Calculated properties

Compound, Space group, Case, Method, Remark, Volume [Å³/atom], experiment
chalcostibite CuSbS2, Pnma, at a pressure of 4 GPa, PET-OMat-S (machine-learned potential), -, 20, CuSbS2 (Pnma) at ambient pressure: volume 20.69 Å³/atom (diffraction)
CH5NO2, Pc, at a pressure of 1 GPa, PET-MAD-S 1.6+D3(BJ) (machine-learned potential), -, 8, -
In4O5Te, C2/m, -, MACE-MPA-0 (machine-learned potential), -, 18, -
Ba2SrCaO8, Immm, -, DFT (r2SCAN), -, 15, -
Mg2Cd3HgS6, P3m1, -, DFT-PBEsol, -, 24, -
HfAu3, R-3m, -, MACE-MPA-0 (machine-learned potential), -, 19, -
MoAl3Cu2, P4/mmm, -, hybrid DFT (HSE06), -, 14, -
L10 VPt, -, (001)-plane biaxial strain: +2%, HSE12s+SOC, -, 14, unstrained VPt (P4/mmm): volume 14.08 Å³/atom (diffraction)
InGaAl2P4, Cm, -3% biaxial strain in the (001) plane, MACE-MPA-0+D3(BJ) (machine-learned potential), -, 21, -
Zn2Cd3SSe4, Imm2, -, Stillinger-Weber (force field), -, 25, -
AgCoSe2, I-42d, -, DFT-PBEsol, -, 21, -
Nb3Cu, Pm-3n, -, DFT (r2SCAN), -, 17, -
CsK2As, Fm-3m, -, DFT (LDA), -, 32, -
TiAuSi2, P4/mmm, -, SevenNet-0 (machine-learned potential), doubtful: it relaxed to a cell whose proportions differ from the given one's by over 8%, 16, -
NaCl-type CrC, -, (110)-plane biaxial strain: -1.6%, DFT (LDA), -, 8, -
TiAs, P63/mmc, +3% uniaxial strain along [11-20], DFT-PBEsol, -, 17, -